DFT results

Crystal & Symmetry & Case & Method & Remark & Result & experiment \\
\hline
Nb$_3$MoN$_4$ & Pmm2 & - & PBE & - & density of states within about 0.4 eV of the Fermi level 0.254 states/eV per atom & - \\
RuNiSi$_4$ & P4/mmm & - & PBE & - & lowest optical phonon at the zone centre (negative if imaginary) 121.9 cm⁻¹ & - \\
β-caesium chloride & - & (001) surface plane, 3.5 Å thick film & r²SCAN & - & electron affinity 0.73 eV & - \\
GeSi$_8$C$_3$ & Cm & neutral Va$_{Si}$ defect (site 4 of 8), supercell size: 36 atoms, reference: pure elements & PBE & - & defect formation energy 0.12 eV & - \\
alpha-platinic oxide & P-3m1 & - & r2SCAN+D3(BJ) & - & volume 11.5 Å³/atom & - \\
Hf$_6$Co$_3$NiSi$_6$ & Cm & - & optB88-vdW & doubtful: it includes the strain energy of another functional's geometry & energy of formation -0.78 eV/atom & - \\
A15 Ti3Ir & Pm-3n & Pt substituting for Ir, 1 in 8 & PBEsol & doubtful: it includes the strain energy of another functional's geometry & substitution energy -0.35 eV & - \\
Si$_4$Ge$_3$Sn & P3m1 & Al$_{Si}$ defect (next to 4 Si), 25% Al-doped & PBEsol & - & density of states within about 0.4 eV of the Fermi level 0.242 states/eV per atom & - \\
Ag & Fm-3m & - & r2SCAN+D4 & doubtful: the k-mesh, or the interpolation on it, may be too coarse & density of states within about 0.4 eV of the Fermi level 0.300 states/eV per atom & - \\
TiPt$_3$Si$_4$ & Pm & Zn$_{Si}$ defect (site 2 of 4), 1 in every 16 substituted & r2SCAN+SOC & doubtful: it includes the strain energy of another functional's geometry & substitution energy 0.24 eV & - \\
WSSe & Pm & nanosheet, 3-layer & PBE & doubtful & electron affinity 3.29 eV & - \\
face-centered cubic nickel & - & - & WC & - & density of states within about 0.4 eV of the Fermi level 1.522 states/eV per atom; spin polarisation near the Fermi level -63.95 %; largest spin moment on one atom 0.636 μB & ordered moment = 0.62 μB (for Ni, neutron scattering) \\
Pb2SSe & R-3m & (11-20) surface, 6.4 Å film & r²SCAN & - & work function 4.33 eV & - \\
Pd$_2$GeSi & Pmn2$_1$ & - & PET-OMAD-S (machine-learned potential) & - & bulk modulus 147 GPa & - \\
NiAl$_5$ & C2/m & (100) surface plane, 6.7 Å thick film & PBE & - & surface energy 0.85 J/m2 & - \\
Ti$_2$NbN$_3$ & I4/mmm & (001) surface plane, 6.5 Å thick film & revPBE & - & work function 2.90 eV & - \\
Ti$_2$HfCN$_2$ & P-3m1 & (10-10) surface plane, 8.0 Å thick film & r²SCAN & - & surface energy 3.05 J/m2 & - \\
Sb$_4$Se$_3$Te$_3$ & Pm & nanosheet, thickness 1 layer & r2SCAN+D3(BJ) & - & electron affinity 4.12 eV & - \\
ZnZrO3 & R3c & neutral Zr vacancy, 40-atom cell, from the pure elements & PET-OMat-S+D3(BJ) (machine-learned potential) & - & defect formation energy 15.75 eV & - \\
SiGe & I-4m2 & neutral Va$_{Ge}$ defect (next to 4 Ge), 30-atom host supercell, Si-rich regime & r²SCAN & - & defect formation energy 3.00 eV & - \\
zinc-blende InP & F-43m & (110) surface, 16.8 Å film & optB86b-vdW & - & ionization energy 5.30 eV & ionisation energy = 5.85 eV ((110) face, photoemission) \\
PtPd$_3$Si$_3$Ge & Cc & - & PET-OMat-S (machine-learned potential) & - & bulk modulus 144 GPa & - \\
CaMnSi & P4/nmm & (100) surface plane, 9.7 Å thick film & PBE & doubtful: it includes the strain energy of another functional's geometry & surface energy 1.28 J/m2 & - \\
YScN$_2$ & P4/mmm & (110) surface plane, 11.7 Å thick film & PBEsol & - & work function 3.26 eV & - \\